Computed values

Task: estimate the PBE result for GaIn<sub>2</sub>As<sub>2</sub>Sb (#156).
Answer: mass per unit volume 5.276 g/cm3, average distance from each atom to its closest neighbor 2.659 Å, a 4.383 Å, unit cell dimension c 10.80 Å and avg. NN distance at the As site (4 neighbors) 2.662 Å

Task: estimate the vdW-DF2 result for ReMo<sub>3</sub>S<sub>4</sub>Se<sub>4</sub> (#156) (-0.75% biaxial strain in the (0001) plane).
Answer: calculated E<sub>gap</sub> 0.00 eV

Task: estimate the PBEsol+D3 result for CdZnTe2 (P3m1).
Answer: bulk modulus B 52 GPa

Q: What does PBEsol give for GaMn<sub>3</sub>N (#221)?
A: The volume is 10.3 Å³ per atom.
Experimentally, GaMn3N (Pm-3m) has a volume of 11.85 Å³/atom (diffraction).

Q: What does LDA give for β-H<sub>2</sub>CdO<sub>2</sub>?
A: The enthalpy of formation is -1.26 eV atom⁻¹.
As measured, it has a formation enthalpy of -560.7 kJ/mol (hexagonal, 298 K).

Q: What does r2SCAN give for InF<sub>3</sub> (#167) (at 12 GPa)?
A: The a is 4.802 Å, the unit cell dimension c is 14.44 Å, the mass per unit volume is 5.936 g/cm3, the average distance from each atom to its closest neighbor is 2.047 Å, the shortest F–neighbor distance in the first coordination shell is 2.047 Å and the longest F–neighbour distance in the first coordination sphere is 2.047 Å.
In the lab, InF3 (VF3 type, R-3c) at ambient pressure shows a = 5.419, c = 14.43 Å. In the lab, InF3 (hexagonal, R-3c) at ambient pressure shows a density of 4.39 g/cm³ (298 K).

Task: estimate the RPBE result for Li<sub>7</sub>SbO<sub>6</sub> (#146) (remark: doubtful).
Answer: hole effective mass m<sub>h</sub>* harmonically averaged over directions 5.545 m0

Task: estimate the PBE result for β-Ti (remark: doubtful: the cell is unstable against strain in DFT).
Answer: elastic stiffness coefficient c<sub>11</sub> 91.70 GPa, elastic stiffness coefficient c<sub>12</sub> 114.1 GPa and elastic stiffness coefficient c<sub>44</sub> 41.23 GPa

Q: What does GFN1-xTB (tight binding) give for Ge<sub>15</sub>Si (#156)?
A: The volume is 24.2 Å³ per atom.

Task: estimate the revPBE result for SiGeO<sub>4</sub> (#65).
Answer: enthalpy of formation -1.81 eV atom⁻¹

Task: estimate the r2SCAN result for RuTiP (#189) (remark: doubtful: it includes the strain energy of another functional's geometry).
Answer: enthalpy of formation -1.08 eV atom⁻¹

Q: What does PET-OMat-S (machine-learned potential) give for Ni<sub>3</sub>RuSi<sub>8</sub> (#65)?
A: The G<sub>VRH</sub> is 39.06 GPa and the E<sub>Hill</sub> is 108.3 GPa.

Q: What does r2SCAN give for CaCdMg<sub>2</sub>Se<sub>4</sub> (#8) (+3% biaxial strain in the (001) plane)?
A: The calculated E<sub>gap</sub> is 2.28 eV.

Task: estimate the rSCAN result for NbTaB<sub>2</sub> (#166).
Answer: density of states within about 0.2 eV of the Fermi energy 0.180 states/eV per atom and Fermi velocity averaged over the Fermi surface 6.133 10⁵ m/s

Q: What does MS2 give for wurtzite InN?
A: The volume is 15.5 Å³ per atom.
In experiments on it, the volume is 15.39 Å³/atom (diffraction).

Q: What does WC give for Ni<sub>3</sub>CoSi<sub>8</sub> (#65)?
A: The density of states within about 0.4 eV of the Fermi energy is 0.199 states/eV per atom.

Q: What does PBEsol give for AlMn<sub>3</sub>Ir<sub>4</sub> (#229)?
A: The mass per unit volume is 14.82 g/cm3, the average distance from each atom to its closest neighbor is 2.595 Å, the a is 5.993 Å and the avg. NN distance at the Ir site (8 neighbors) is 2.595 Å.

Task: estimate the PBE result for Co<sub>2</sub>NCl (#115).
Answer: bulk modulus B 104 GPa

Q: What does PBEsol give for Ni<sub>2</sub>Hf<sub>3</sub>Si<sub>3</sub> (#63) (+1.2% biaxial strain in the (100) plane)?
A: The calculated E<sub>gap</sub> is 0.00 eV.

Q: What does PBE give for Al<sub>3</sub>InO<sub>6</sub> (#8)?
A: The mass per unit volume is 4.544 g/cm3, the average distance from each atom to its closest neighbor is 1.853 Å, the a is 12.12 Å, the b-axis lattice constant is 3.023 Å, the unit cell dimension c is 6.029 Å and the β angle of the conventional unit cell is 105.1 degrees.

Q: What does PBE give for Cu<sub>2</sub>BaO<sub>2</sub> (#141)?
A: The lowest zone-center optical phonon frequency (negative if imaginary) is 52.33 1/cm, the one-third of the trace of the high-frequency dielectric tensor is 5.855 and the directionally averaged long-wavelength refractive index is 2.420.

Task: estimate the PBE result for C54 TiSi2 (Fddd) (-1% biaxial strain in the (001) plane).
Answer: volume 13.9 Å³ per atom
In experiments on unstrained TiSi2 (Fddd), the volume is 14.14 Å³/atom (diffraction).

Task: estimate the PBEsol result for wurtzite ZnTe.
Answer: volume 27.9 Å³ per atom
Experiment gives ZnTe (P63mc) a volume of 27.59 Å³/atom (diffraction).

Task: estimate the PBEsol0 result for TiZr<sub>2</sub>Hf<sub>2</sub>O<sub>10</sub> (#166).
Answer: calculated E<sub>gap</sub> 4.33 eV